- Na2SrGeS4 (I-42m): MACE-MPA-0 (machine-learned potential) cell volume per atom 24 Å³ per atom; vs observed: Na2SrGeS4 (R3c): volume 23.15 Å³/atom (296 K, diffraction)
- Ba4PbO5 (I4/mmm): WC CBM effective mass 0.25 mₑ
- Sb8Te9 (R-3m): PBE+D3(BJ) cell volume per atom 31 Å³ per atom; vs observed: volume 31.85 Å³/atom (293 K, diffraction)
- MgGa2P2 (R-3m): WC frequency of the lowest Γ-point optical mode (negative values denote imaginary frequencies) 86.27 cm^-1
- Co3SeSn2Te (R3m), -1.5% biaxial strain in the (10-10) plane: GGA-PBEsol lattice parameter c 13.90 Å, density ρ 8.850 g/cm3, average nearest-neighbor distance ⟨d$_{NN}$⟩ 2.398 Å, shortest center-to-vertex distance in the Te coordination polyhedron 2.400 Å, maximum distance from Te to its first-shell neighbors 2.400 Å, (10$\bar{1}$0) out-of-plane strain 1.338 %
- LiPbGe (P6$_3$/mmc): GGA-PBEsol ΔE$_f$ -0.1 eV atom⁻¹
- Ag$_3$SbO$_3$ (R3c): MACE-MPA-0 (machine-learned potential) C$_{44}$ 16.72 GPa, Poisson's ratio (Voigt–Reuss–Hill average) 0.385, longitudinal sound speed in the polycrystalline material 3.113 km/s, speed of sound (shear waves, polycrystal) 1.347 km/s, Debye temperature from elastic constants 182.0 K
- Al$_4$As$_3$Sb (Cm): GGA-PBEsol ΔE$_f$ -0.3 eV atom⁻¹
- MgTe (Fm$\bar{3}$m): BLYP+D3(BJ) K$_0$ 56 GPa
- Sc$_3$HfV$_6$Si$_6$ (Amm2): GGA-PBE maximum spin magnetic moment on a single atom 0.400 μB
- hexagonal WC (P$\bar{6}$m2): GGA-PBE length of lattice vector a 2.924 Å, lattice parameter c 2.851 Å, density ρ 15.41 g/cm3, average nearest-neighbor distance ⟨d$_{NN}$⟩ 2.209 Å; vs observed: a = 2.906, c = 2.837 Å (hexagonal WC, ceramic, X-ray diffraction), density 15.77 g/cm³ (hexagonal, X-ray density)
- Pb2SeTe (R-3m), +2% biaxial strain in the (0001) plane: PET-MAD-S 1.6 (machine-learned potential) frequency of the lowest Γ-point optical mode (negative values denote imaginary frequencies) 17.11 cm^-1
- HfTiN (Pmn21): GGA-PBEsol length of lattice vector a 3.118 Å, unit-cell parameter b 5.144 Å, lattice parameter c 5.068 Å, density ρ 9.819 g/cm3, average nearest-neighbor distance ⟨d$_{NN}$⟩ 2.122 Å, shortest center-to-vertex distance in the Hf coordination polyhedron 2.200 Å
- CuGaAsCl (I2$_1$2$_1$2$_1$): PET-MAD-S 1.6 (machine-learned potential) ΔE$_f$ -0.4 eV atom⁻¹
- Sc$_2$InAlO$_6$ (P$\bar{6}$m2): GGA-PBEsol ΔE$_f$ -2.9 eV atom⁻¹
- L10 CuAu (P4/mmm): GGA-PBEsol (remark: doubtful) mean Fermi speed 9.045 10⁵ m/s
- Ge$_3$SiO$_8$ (P2/m), +2.4% biaxial strain in the (010) plane: GGA-PBEsol CBM effective mass 0.27 mₑ
- LiScO$_2$ (P6$_3$/mmc): r²SCAN cell volume per atom 12 Å³ per atom
- SrH$_4$O$_3$ (Pmc2$_1$): PBE+D3(BJ) (remark: doubtful) harmonic average of the effective mass of holes over crystal directions 3.106 mₑ
- PtSeTe (P3m1): optB88-vdW Debye temperature from elastic constants 184.2 K
- Lu$_3$Mn$_3$Ga$_2$Si (P$\bar{6}$), no spin: GGA-PBEsol length of lattice vector a 6.317 Å, lattice parameter c 4.334 Å, density ρ 9.504 g/cm3, average nearest-neighbor distance ⟨d$_{NN}$⟩ 2.550 Å
- Ba$_2$TiSnO$_6$ (Fm$\bar{3}$m), at 3 GPa: GGA-PBEsol cell volume per atom 13 Å³ per atom
- MgCd4O5 (R3m): MACE-MPA-0 (machine-learned potential) isotropic shear modulus μ (Hill approximation) 20.73 GPa, modulus of elasticity (Hill average) 57.84 GPa, C$_{11}$ 120.4 GPa, C$_{12}$ 67.91 GPa, C$_{13}$ 73.59 GPa, C$_{33}$ 165.7 GPa
- Be$_2$PdZnAl$_2$ (Pm): GGA-PBE electronic density of states near the Fermi level (within about 0.4 eV) 0.314 states/eV per atom